| compound | space group | system | method | remark | result | experiment |
|---|---|---|---|---|---|---|
| C6Si5Sn | Cm, #8 | - | SevenNet-l3i5 (machine-learned potential) | - | polycrystalline shear modulus in the Voigt-Reuss-Hill approximation 122.2 GPa; E_Hill 303.0 GPa; ν_VRH 0.239; Vickers hardness H_V from an empirical formula 18.46 GPa; longitudinal acoustic velocity (polycrystalline average) 9.392 km/s; v_t (polycrystal) 5.497 km/s | - |
| InGaO3 | R32 | - | DFT (PBEsol) | - | E_f -1.77 eV atom⁻¹ | - |
| Pb2HfTiO6 | I4/m | -2.25% biaxial strain in the (001) plane, other dimensions held | PET-OMat-S (machine-learned potential) | - | total energy per atom referenced to zero strain 16.31 meV per atom; average in-plane stress (tensile positive) -9.177 GPa | - |
| HKO6V2 | R3, #146 | - | GW (G0W0@PBE) | - | calculated energy gap 3.91 eV | - |
| GeHfS8Si2 | P3m1, #156 | - | DFT (PBE) | - | volume per atom 42.3 A^3/atom | - |
| HfSSe | - | two-dimensional structure, biaxial in-plane strain ε = +2.4% | DFT (PBE) | doubtful | conduction band minimum below the vacuum level 4.90 eV | - |
| Ta-Mo compound TaMo | R-3m, #166 | +4.5% (0001) biaxial strain | rev-vdW-DF2 | - | volume per atom 17.6 A^3/atom | - |
| hexagonal trisodium antimonide | P63/mmc, #194 | +1.6% (0001) biaxial strain | DFT (PBEsol) | - | lattice constant a 5.401 angstrom; cell length c 9.428 angstrom; density ρ 2.660 g cm⁻³; mean nearest-neighbour distance 3.124 angstrom; minimum first-shell distance around Sb 3.118 angstrom; d_max from Sb to its first coordination shell 3.497 angstrom | unstrained Na3Sb (DO18, P63/mmc): a = 5.37, c = 9.52 Å; unstrained Na3Sb (hexagonal, P63/mmc): density = 2.67 g/cm³ (calculated density) |
| fluorite-type Al2Cu | - | - | DFT (PBEsol) | - | volume per atom 15.7 A^3/atom | Al2Cu (I4/mcm): volume = 14.96 Å³/atom (diffraction) |
| PtNi5 | Pmmm | - | r2SCAN meta-GGA | - | total magnetic moment per atom 0.70 Bohr magnetons per atom | - |
| GeIrMoSi | Pmm2, #25 | at 6 GPa | WC | - | density of states within about 0.4 eV of the Fermi energy 0.522 states/eV per atom | - |
| HfTiCl8 (hafnium titanium chloride) | P2, #3 | -1.5% uniaxial deformation along [001] | PBE+D3(BJ) | without LO-TO splitting | highest optical phonon frequency at Γ 440 cm^-1 | - |
| MoPtNi | Imm2 | -1% uniaxial strain along [001] | DFT (PBEsol) | - | lattice constant a 2.696 angstrom; cell length b 3.780 angstrom; cell length c 7.902 angstrom; density ρ 14.42 g cm⁻³; mean nearest-neighbour distance 2.605 angstrom; minimum first-shell distance around Pt 2.597 angstrom | - |
| NbMoSe2Te2 | - | sheet, +1.5% biaxial strain in its plane | DFT-LDA | - | calculated energy gap 0.00 eV | - |
| In3ScO6 (indium scandium oxide) | R3, #146 | - | DFT (PBE) | - | effective mass of electrons 0.26 m_e | - |
| 15R-SiC | R3m | +1% biaxial strain in the (0001) plane | PET-OMat-S (machine-learned potential) | - | total energy per atom referenced to zero strain 3.677 meV per atom; average in-plane stress (tensile positive) 5.495 GPa | - |